{"compound": "TiNiGe (001) surface", "space_group": "Pnma", "system": "14.1 Å film", "method": "BLYP", "electron work function [eV]": 3.56}
{"compound": "TiSSe", "space_group": "P3m1", "system": "free-standing 2D crystal, 2 layers", "method": "PBEsol", "remark": "doubtful", "electron work function [eV]": 5.59}
{"compound": "Ti", "space_group": "P6/mmm", "system": "(0001) surface, 9.3 Å film", "method": "PBE", "electron work function [eV]": 3.34, "expt.": "Ti (P63/mmc): work function = 4.6 eV ((0001) face)"}
{"compound": "GeBiSbTe4", "space_group": "R3m", "system": "free-standing 2D crystal, 2 layers", "method": "rev-vdW-DF2", "remark": "doubtful", "electron work function [eV]": 5.39}
{"compound": "NbCoPb", "space_group": "F-43m", "system": "(110) surface, 4.2 Å film", "method": "LDA", "electron work function [eV]": 4.43}
{"compound": "ZrCuSiAs (100) surface", "space_group": "P4/nmm", "system": "9.1 Å film", "method": "PBE", "electron work function [eV]": 4.47}
{"compound": "D03 Fe3Si (110) surface", "system": "4.0 Å film", "method": "PBE", "electron work function [eV]": 4.67}
{"compound": "ZrSiS", "space_group": "P4/nmm", "system": "(100) surface, 16.0 Å film", "method": "PBEsol", "electron work function [eV]": 4.60}
{"compound": "TaCu (11-20) surface", "space_group": "P-6m2", "system": "8.4 Å film", "method": "PBE", "electron work function [eV]": 3.80}
{"compound": "WMoN (100) surface", "space_group": "I-4m2", "system": "4.2 Å film", "method": "PBEsol", "electron work function [eV]": 4.16}
{"compound": "Pd (111) surface", "space_group": "Fm-3m", "system": "17.9 Å film", "method": "rSCAN", "electron work function [eV]": 5.34, "expt.": "work function = 5.67 eV ((111) face, from a review of measurements)"}
{"compound": "PtSn4-type IrSn4 (110) surface", "system": "11.3 Å film", "method": "RPBE", "electron work function [eV]": 3.96}
{"compound": "Pd2GeSi (100) surface", "space_group": "Pmn2_1", "system": "6.9 Å film", "method": "PBE", "electron work function [eV]": 4.35}
{"compound": "GeSe2", "system": "point defect Al_Ge in a sheet, 8.33% Al", "method": "LDA", "electron work function [eV]": 4.75}
{"compound": "Ru2GaAl (110) surface", "space_group": "P4/mmm", "system": "6.3 Å film", "method": "WC", "electron work function [eV]": 4.76}
{"compound": "face-centered cubic Al (001) surface", "system": "6.0 Å film", "method": "MS2", "electron work function [eV]": 4.47, "expt.": "work function = 4.41 eV (fcc, (001) face)"}
{"compound": "TiGeSi (001) surface", "space_group": "C2/c", "system": "8.7 Å film", "method": "PBEsol", "electron work function [eV]": 3.91}
{"compound": "AgAl (10-11) surface", "space_group": "R-3m", "system": "10.2 Å film", "method": "PW91", "electron work function [eV]": 3.81}
{"compound": "orthorhombic PtSi (100) surface", "space_group": "Pnma", "system": "8.4 Å film", "method": "PBEsol", "electron work function [eV]": 5.02, "expt.": "PtSi (Pnma): work function = 5.4 eV (approximate mid-value of reported values)"}
{"compound": "TiW2 (001) surface", "space_group": "Fmmm", "system": "6.7 Å film", "method": "PBE", "electron work function [eV]": 5.19}
{"compound": "CoNiGeSi (100) surface", "space_group": "P2_1", "system": "4.5 Å film", "method": "revPBE", "electron work function [eV]": 4.34}
{"compound": "PdNiGeSi", "system": "(100) slab, about 8 Å thick (on the ordered crystal's own axes), with Pt for the outermost Ge", "method": "PBEsol", "electron work function [eV]": 4.93}
{"compound": "Ge4SiC3 (11-20) surface", "space_group": "P3m1", "system": "8.4 Å film", "method": "PW91", "electron work function [eV]": 4.49}
{"compound": "CoFe", "space_group": "Cmmm", "system": "(100) surface, 5.6 Å film", "method": "r2SCAN", "electron work function [eV]": 3.76}